Calculated properties

Formula  Space group  Case  experiment  Method  Volume [Å³/atom]
tetragonal Cs2SnBr4I2  I4/mmm, tetragonal  -  -  PET-OMat-S+D3(BJ) (machine-learned potential)  39
orthorhombic TaWTi2Si4  Pmm2, orthorhombic  -  -  SevenNet-l3i5 (machine-learned potential)  15
3C-carborundum  -  -  volume = 10.35 Å³/atom (diffraction)  DFT (PBEsol)  10
orthorhombic Ba2SrF6  Immm, orthorhombic  -  -  SevenNet-0 (machine-learned potential)  19
orthorhombic Ta3MoC4  Pmmm, orthorhombic  -  -  PET-MAD-S 1.6 (machine-learned potential)  11
monoclinic AgGeSiP3  Cm, monoclinic  -  -  DFT (PBEsol)  20
rhombohedral HfSnPtSe6  R3, rhombohedral  -2.4% (0001) biaxial strain  -  HSE06+D3(BJ)  23
YCuGa5  P4/mmm  -  -  r2SCAN meta-GGA  18
K2TiH6  P-62m  -  -  MS2  11
Ni9CuAg2  C2/m  -  -  MACE-MPA-0 (machine-learned potential)  12
Sr3La2O5Te  P4/mmm  -  -  DFT (PBEsol)  22
monoclinic lanthanum zirconium oxide (La2Zr2O7)  C2/m, monoclinic  -  La2Zr2O7 (Fd-3m): volume = 14.35 Å³/atom (diffraction)  PET-OMAD-S (machine-learned potential)  18
orthorhombic BaZn2AlSn  Fmm2, orthorhombic  -  -  r2SCAN+D3(BJ)  24
cubic Li2IrSb  F-43m, cubic  -  -  r2SCAN meta-GGA  15
tetragonal MgTaIr2  P4/mmm, tetragonal  -  -  PET-OMAD-S (machine-learned potential)  15
tetragonal BaRu2SiP  I4mm, tetragonal  -  -  revTPSS  19